First-principles data

Compound	Space group	Method	Result	observed
BaLa$_{3}$Pd	Pm$\bar{3}$m	PBEsol	ΔH$_{f}$ -0.09 eV/atom	-
Cu2ZnGeSe4	I-4	r2SCAN	density ρ 5.539 g/cm^3; mean NN distance 2.406 Å; lattice constant a 5.599 Å; lattice constant c 11.11 Å; mean interatomic distance between selenium and its 4 nearest neighbouring atoms 2.418 Å	a = 5.607, c = 11.04 Å (powder XRD); Cu2ZnGeSe4 (tetragonal stannite, I-42m): density = 5.54 g/cm³ (calculated from X-ray cell)